Task: estimate the PET-OMat-S (machine-learned potential) result for Co3Ni5B8 [Cm].
Answer: bulk modulus 274 GPa

Q: What does PET-OMat-S (machine-learned potential) give for Mo8Ir [I4/mmm]?
A: The bulk modulus is 249 GPa.

Q: What does MACE-MPA-0 (machine-learned potential) give for Pt5Rh3 [R-3m]?
A: The bulk modulus is 250 GPa.

Q: What does PET-OMat-S (machine-learned potential) give for ordered AuTe0.25Se0.25S1.5 [P1] (remark: doubtful: it relaxed to a cell whose proportions differ from the given one's by over 8%)?
A: The bulk modulus is 10 GPa.

Task: estimate the PET-OMat-S (machine-learned potential) result for Zr4PtSi4 [C2/m].
Answer: bulk modulus 147 GPa

Q: What does PBEsol give for ordered In0.2Al0.8P0.8Sb0.2 [Imm2]?
A: The bulk modulus is 75 GPa.

Task: estimate the PBEsol result for Rb2Se5 [C2/m].
Answer: bulk modulus 18 GPa

Q: What does PET-OMat-S (machine-learned potential) give for LuPt5 [P6/mmm]?
A: The bulk modulus is 186 GPa.

Q: What does HSE06 give for Mg2GeTe4 [I-42m]?
A: The bulk modulus is 23 GPa.

Q: What does SevenNet-l3i5 (machine-learned potential) give for Ni6IrPt [P4/mmm]?
A: The bulk modulus is 248 GPa.

Task: estimate the PET-OMAD-S (machine-learned potential) result for Ag5Cu3 [Amm2].
Answer: bulk modulus 124 GPa

Q: What does HSE06 give for HgCu5 [P-62m]?
A: The bulk modulus is 114 GPa.

Task: estimate the SevenNet-l3i5 (machine-learned potential) result for Cu6PNbS8 [P-4m2].
Answer: bulk modulus 29 GPa

Task: estimate the PET-OMAD-S+D3(BJ) (machine-learned potential) result for InGa6N7 [R3m].
Answer: bulk modulus 177 GPa

Q: What does PET-MAD-S 1.6 (machine-learned potential) give for HfNb3Si2Ge2 [Pm]?
A: The bulk modulus is 160 GPa.

Task: estimate the PBEsol result for HfAgSi2 [P4/nmm] (on the lattice of HfCuSi2).
Answer: bulk modulus 199 GPa

Task: estimate the PET-OMat-S (machine-learned potential) result for Y2Hf3N4 [P-3m1].
Answer: bulk modulus 178 GPa

Q: What does PBEsol give for TlBi2 [P6/mmm]?
A: The bulk modulus is 48 GPa.

Task: estimate the PET-MAD-S 1.6 (machine-learned potential) result for GeSeO [P31].
Answer: bulk modulus 35 GPa

Q: What does PBEsol give for ScZrBi [P4/nmm]?
A: The bulk modulus is 84 GPa.

Task: estimate the EAM (force field) result for Pt5Au [P-62m].
Answer: bulk modulus 256 GPa

Task: estimate the PET-OMat-S (machine-learned potential) result for YRu2GeC [Cmcm].
Answer: bulk modulus 166 GPa

Q: What does PET-OMat-S (machine-learned potential) give for Ba6NiAu [P-31c] (at the lattice parameters of Ba6NiCu)?
A: The bulk modulus is 13 GPa.

Task: estimate the r²SCAN result for NbAs [Cmcm].
Answer: bulk modulus 167 GPa
Experimentally, NbAs (tetragonal, I41md) has a bulk modulus of 180 GPa (high-pressure XRD).